Simulation summary

[PET-OMAD-S (machine-learned potential)] α-cristobalite germanium oxide in P4₁2₁2, #92: volume per atom = 14.8 Å³/atom [experiment: GeO2 (P42/mnm): volume = 9.26 Å³/atom (diffraction)]
[r2SCAN] rhombohedral Cs₂PbS₂O₈ in R3̄m, #166: volume per atom = 16.8 Å³/atom
[WC] tetragonal NbCoRuSi₂ in I4̄m2, #119, on the lattice of NbCoNiSi2: electronic DOS in a window of about ±0.2 eV centered on the Fermi energy = 0.656 states/eV per atom
[PBEsol] Ba2CdWO6 in I4/m: bulk modulus B = 132 GPa
[r2SCAN] NiAs-type niobium(II) sulfide: volume per atom = 15.6 Å³/atom [experiment: volume = 15.42 Å³/atom (diffraction)]
[r2SCAN] tetragonal CaSn₄ in I4/mmm, #139: mass per unit volume = 5.612 g/cc, mean nearest-neighbour distance = 3.139 Å, lattice parameter a = 4.545 Å, unit-cell edge length c = 14.75 Å, average distance from the Sn site to the atoms in its nearest-neighbour shell = 3.159 Å
[SCAN0] monoclinic In₂Ga₂S₅Se in C2, #5, -3% uniaxial strain along [100]: calculated bandgap = 1.98 eV
[r2SCAN] tetragonal MgS (magnesium sulphide) in P4₂/mnm, #136, +1% biaxial strain in the (110) plane: lattice parameter a = 6.810 Å, unit-cell edge length c = 4.100 Å, mass per unit volume = 1.969 g/cc, mean nearest-neighbour distance = 2.439 Å, shortest S–X distance (X in the first shell) = 2.433 Å, longest S bond length in the first coordination shell = 2.474 Å [experiment: unstrained MgS (cubic, Fm-3m): density = 2.68 g/cm³ (298 K)]
[HSE06] tetragonal MoRu₂Ni in P4/mmm, #123: Debye temperature (elastic) = 537.2 K
[r2SCAN] rhombohedral GeVTe₃ in R3̄, #148 (remark: doubtful: it includes the strain energy of another functional's geometry): formation energy from the elements = -0.32 eV per atom
[r2SCAN] tetragonal W₂NbIr in P4₂/mmc, #131: volume per atom = 16.0 Å³/atom
[PBEsol] rhombohedral Sn₅Ge₂Si₃ in R3m, #160: lowest ω_opt(Γ) (< 0 if imaginary) = 26.89 cm⁻¹
[PET-OMat-S (machine-learned potential)] hexagonal Sc₂Ni₂Te in P6̄m2, #187 (remark: without LO-TO splitting): highest Γ-point phonon frequency = 284 cm⁻¹
[SevenNet-0 (machine-learned potential)] monoclinic BaBiO3 in C2/m (remark: without LO-TO splitting): highest Γ-point phonon frequency = 432 cm⁻¹ [experiment: highest zone-centre phonon = 565 cm⁻¹ (breathing-distorted perovskite, Raman scattering)]
[HSE06] tetragonal Pb₆CdSe₇ in I4/mmm, #139: mass per unit volume = 7.902 g/cc, mean nearest-neighbour distance = 2.922 Å, lattice parameter a = 4.339 Å, unit-cell edge length c = 42.60 Å, Se-site bond length averaged over the 6 nearest neighbours = 3.060 Å
[HSE06] tetragonal Co₃Cu in I4/mmm, #139: lowest ω_opt(Γ) (< 0 if imaginary) = -207.3 cm⁻¹